Pb₂BiTaO₆ in Amm2 was studied in HSE06@PBE, where its theoretical energy band gap equals 2.5 eV.
In₃NP₂ in P3m1 was studied in PET-OMat-S (machine-learned potential), where its bulk modulus B equals 69 GPa.
Within PET-MAD-S 1.6+D3(BJ) (machine-learned potential), SrCaTi₂O₆ in I-42m (at p = 2 GPa) is found to have a volume of 11 Å3/atom.
rock-salt BaTe in Fm-3m (+1.2% uniaxial strain along [001]) was studied in GW (G₀W₀@PBE), where its theoretical energy band gap equals 2.5 eV.
Within PBE, rock-salt ZnO in Fm-3m (+1.5% biaxial strain in the (001) plane) (remark: without LO-TO splitting) is found to have a highest phonon wavenumber at q = 0 (without LO–TO splitting) of 274 cm-1. In the lab, unstrained ZnO (P63mc) shows a highest zone-centre phonon of 551.7 cm⁻¹ (single crystal, 10 K, inelastic neutron scattering).
Within LDA, ZrCoSb in F-43m (using the ZrCoBi cell parameters) is found to have a magnetic moment per atom of 0.0 Bohr magnetons per atom.
Within PBEsol, a two-dimensional structure of PbSn₃O₄ (remark: doubtful) is found to have an electron affinity (EA) of 2.1 eV.
A two-dimensional structure of W₂MoS₆ (+2.4% in-plane uniaxial strain perpendicular to the shortest lattice vector) was studied in PBE, where its E(ε) − E(0) equals 6.940 meV per atom and its uniaxial stress (tension positive) equals 3.105 N/m.
Within rigid-ion Morse (force field), calcium ferrite in Cmcm ([001] axis strained uniaxially by +1%) is found to have an E(ε) − E(0) of 0.748 meV per atom and a uniaxial stress σ (positive in tension) of 2.301 GPa.
Sc2GeSiO7 in Cm was studied in MACE-MPA-0 (machine-learned potential), where its bulk modulus B equals 148 GPa.
Ti₂Ta₂Si₃Ge in Pmm2 was studied in PBE, where its volume equals 16 Å3/atom.
NiCu3 in Cmmm was studied in r2SCAN, where its N(E) within ~0.2 eV of E_F equals 0.479 states/eV per atom and its average Fermi velocity equals 5.827 10⁵ m/s.
Ag₃Cu₃Sn₂ in Pmm2 (at p = 5 GPa) was studied in AM05, where its N(E) within ~0.2 eV of E_F equals 0.262 states/eV per atom.
YGe₂NbO₈ in I-4 was studied in SevenNet-l3i5 (machine-learned potential), where its ΔE_f equals -2.3 eV/atom.
Within PBEsol, BaTaS₃ in P6₃/mmc is found to have a c33 of 169.6 GPa, a c44 of 2.44 GPa and a ν_VRH of 0.381.
Within PBEsol, cristobalite-like boron phosphate is found to have a bulk modulus B of 56 GPa. As measured, it has a bulk modulus of 56 GPa (powder, high-pressure X-ray diffraction).